First-principles data

compound & method & result & experimental value \\
\hline
6H-B phase of Ba$_3$NiO$_9$Sb$_2$ & revPBE+D3 & atomic volume 14.1 Å^3/atom & volume = 14.15 Å³/atom (diffraction) \\
α-Cd$_3$P$_2$ & r2SCAN0 & unit-cell edge length a 8.760 Å; length of lattice vector c 12.301 Å & a = 8.746, c = 12.28 Å (tetragonal) \\